DFT-r2SCAN predicts that AlGe<sub>2</sub>Sb [I-42d] (-0.8% biaxial strain in the (001) plane) (remark: without LO-TO splitting) has a highest optical phonon frequency at Γ of 375 cm-1.
DFT-r2SCAN predicts that SrAl2Te4 [P4/nbm] (-1% biaxial strain in the (110) plane) has a static dielectric constant κ of 10.3.
DFT (LDA) predicts that YTeH [P6<sub>3</sub>/mmc] (remark: without LO-TO splitting) has a highest optical phonon frequency at Γ of 990 cm-1.
DFT-PBEsol predicts that Ta<sub>2</sub>Sr<sub>3</sub>O<sub>8</sub> [R-3m] (on the lattice of Ba3Ta2O8) (remark: without LO-TO splitting) has a highest optical phonon frequency at Γ of 830 cm-1.
rMS-RPBEl predicts that ZnAgPt<sub>2</sub> [P4/mmm] has a ΔE<sub>f</sub> of -0.27 eV per atom.
DFT-r2SCAN predicts that cubic NbBaO<sub>3</sub> has an average volume per atom of 13.8 A^3/atom. In the lab, it shows a volume of 13.18 Å³/atom (diffraction).
DFT (LDA) gives Ga<sub>2</sub>NiSe<sub>4</sub> [I-4] a ΔE<sub>f</sub> of -0.38 eV per atom.
DFT-HSE06 predicts that Cd2Mg2S3Se [Pmm2] (at 1 GPa) has a calculated E<sub>g</sub> of 2.87 eV.
DFT-HSE06 predicts that NbHf<sub>2</sub>VC<sub>4</sub> [Cmmm] has a calculated E<sub>g</sub> of 0.00 eV.
MS1 predicts that Pt<sub>3</sub>ZnY<sub>2</sub> [R-3m] has a calculated E<sub>g</sub> of 0.00 eV.
DFT-PBEsol predicts that In<sub>4</sub>Sb<sub>3</sub>Bi [P-43m] has a softest optical mode frequency at q = 0 (negative if unstable) of 28.37 cm-1.
BEEF-vdW predicts that TiHfTe<sub>4</sub> [P2/m] (at 1.5 GPa) has an average volume per atom of 28.6 A^3/atom.
DFT-PBEsol gives Rh<sub>2</sub>LaSi<sub>2</sub>N [I4/mmm] (+4.5% biaxial strain in the (100) plane, other dimensions held) a D(E) averaged from about 0.2 eV below to about 0.2 eV above E<sub>F</sub> of 0.426 states/eV per atom, a strain energy of 74.04 meV per atom and a mean in-plane normal stress in the tension-positive convention of 15.20 GPa.
DFT-PBEsol predicts that Mo<sub>2</sub>V<sub>3</sub> [I4/mmm] (on the lattice of Ti3Mo2) has a c-axis resistivity–mean free path product of 8.667 10⁻¹⁶ Ω m².
SCAN+rVV10 predicts that SnCdSe<sub>2</sub> [P4/mmm] has an average volume per atom of 24.7 A^3/atom.
DFT-PBEsol predicts that HP3-SiS<sub>2</sub> (-0.8% biaxial strain in the (001) plane) (remark: without LO-TO splitting) has a highest optical phonon frequency at Γ of 540 cm-1. Experimentally, unstrained SiS2 (bulk chain structure of edge-sharing tetrahedra, Ibam) has a highest zone-centre phonon of 630 cm⁻¹ (Raman).
DFT-PBEsol predicts that Zn<sub>2</sub>Pb<sub>2</sub>STe<sub>3</sub> [Pm] has an average volume per atom of 29.1 A^3/atom.
MACE-MPA-0 (machine-learned potential) predicts that CuMo [Pmma] has an average volume per atom of 13.8 A^3/atom.
DFT-HSE06 predicts that TaBiO<sub>4</sub> [I4<sub>1</sub>/amd] (on the lattice of BiVO4) has an average nearest-neighbor distance ⟨d<sub>NN</sub>⟩ of 1.899 Å and a mean bond length between the Ta site and its 4 nearest neighbours of 1.821 Å.
DFT-PBEsol predicts that VBi<sub>2</sub>SbO<sub>8</sub> [I-4] (at 10 GPa) (remark: without LO-TO splitting) has a highest optical phonon frequency at Γ of 790 cm-1.
DFT-PBEsol predicts that CsKBaMnBr6 [P3m1] (remark: doubtful) has a hole effective mass (harmonic mean over directions) of 2.256 m0.
DFT-r2SCAN gives PdCsBr<sub>3</sub> [C2/m] (+3% biaxial strain in the (100) plane) a softest optical mode frequency at q = 0 (negative if unstable) of 19.62 cm-1, an average ε<sub>∞</sub> of 3.405 and a zero-frequency electronic refractive index (directional average) of 1.845.
DFT-PBEsol gives AlGa<sub>3</sub>B<sub>3</sub>N<sub>7</sub> [R3m] (at 4 GPa) (remark: doubtful: two programs disagree under PBEsol) a κ<sub>lat</sub> ⊥ c at 300 K of 11.59 W/m·K and an isotropic average of the lattice thermal conductivity tensor at 300 K in the absence of isotopic disorder of 13.91 W/m·K.
r2SCAN+rVV10 gives MgB<sub>2</sub>GeO<sub>6</sub> [R-3] (+3% biaxial strain in the (11-20) plane) a strain energy of 16.29 meV per atom and a mean in-plane normal stress in the tension-positive convention of 9.469 GPa.
DFT-r2SCAN predicts that CaSrCl<sub>2</sub>Br<sub>2</sub> [P-1] has a ΔE<sub>f</sub> of -2.63 eV per atom.
DFT-HSE06 gives beta-Cr2N [P-31m] a ΔE<sub>f</sub> of 0.41 eV per atom. In experiments on it, the formation enthalpy is -125.52 kJ/mol (298 K).
rev-vdW-DF2 predicts that AlKS<sub>2</sub> [I-42d] has an average volume per atom of 24.7 A^3/atom.
SevenNet-0 (machine-learned potential) gives AgKCsAs [Ama2] a bulk modulus B of 14 GPa.
PET-OMAD-S (machine-learned potential) gives rock salt LiBr a Poisson's ratio (Hill) of 0.237, an aggregate compressional wave velocity V<sub>P</sub> of 3.894 km s⁻¹, a transverse wave speed c<sub>T</sub> in a polycrystalline solid of 2.287 km s⁻¹ and a Debye temperature Θ<sub>D</sub> from the average sound velocity of 279.0 K. Measurements on it find a Poisson's ratio of 0.256 (298 K, isotropic value quoted from compiled elastic data), a longitudinal speed of sound of 3.621 km/s (isotropic speed), a transverse speed of sound of 2.083 km/s (rock salt, 295 K, Hill average of single-crystal elastic constants, ultrasonic pulse) and a Debye temperature of 340 K (from measurements near half the Debye temperature).
optB88-vdW gives B2BrI5 [Pm] a ΔE<sub>f</sub> of -0.70 eV per atom.
DFT (LDA) predicts that MgCa2S3 [Immm] has a hole effective mass (harmonic mean over directions) of 0.476 m0.
DFT-PBEsol predicts that Zn<sub>4</sub>AsPN<sub>6</sub> [Cm] (-1% biaxial strain in the (010) plane) has an average volume per atom of 10.8 A^3/atom.